Simulation summary

## OsAl<sub>15</sub>Mg<sub>8</sub>O<sub>32</sub> (R-3m, rhombohedral)
DFT-r2SCAN results
volume: 9.6 Å³/atom

## Sc3IrC4 (C2/m)
DFT-r2SCAN results
volume: 11.6 Å³/atom
measured: volume 11.57 Å³/atom (diffraction)

## VHfSi (Pnma, orthorhombic)
DFT-r2SCAN results
volume: 15.8 Å³/atom

## Al<sub>3</sub>NiY (Pnma, orthorhombic)
DFT-r2SCAN results
volume: 17.3 Å³/atom

## ZnMn<sub>6</sub>GeN<sub>2</sub> (P4/mmm, tetragonal)
DFT-r2SCAN results
volume: 12.6 Å³/atom

## La3Al2Sn2 (Immm)
DFT-r2SCAN results
volume: 29.2 Å³/atom

## HgCu<sub>2</sub>GeTeSe<sub>3</sub> (Cm, monoclinic)
r2SCAN+rVV10 results
volume: 24.2 Å³/atom

## Tm₆NiTe₂ (#189)
DFT-r2SCAN results
volume: 25.1 Å³/atom

## In<sub>3</sub>CuLa<sub>2</sub> (P3m1, trigonal)
DFT-r2SCAN results
volume: 26.8 Å³/atom

## Bi<sub>2</sub>Mg<sub>2</sub>Ca (P-3m1, trigonal)
r2SCAN+rVV10 results
volume: 29.6 Å³/atom
measured: volume 29.76 Å³/atom (diffraction)

## BiGa<sub>2</sub>Sm<sub>5</sub> (I4/mcm, tetragonal)
DFT-r2SCAN results
volume: 28.5 Å³/atom

## Ba2Mg17 (R-3m)
DFT-r2SCAN results
volume: 26.6 Å³/atom

## CdCsP (P6<sub>3</sub>/mmc, hexagonal)
r2SCAN+rVV10 results
volume: 31.9 Å³/atom

## CdRb<sub>4</sub>P<sub>2</sub> (R-3m, rhombohedral)
r2SCAN+rVV10 results
volume: 39.6 Å³/atom

## Bi3AlTa12O36 (Cm)
HSEsol results
volume: 12.9 Å³/atom

## CuGd<sub>2</sub>CsS<sub>4</sub> (Cmcm, orthorhombic)
DFT-r2SCAN results
volume: 24.9 Å³/atom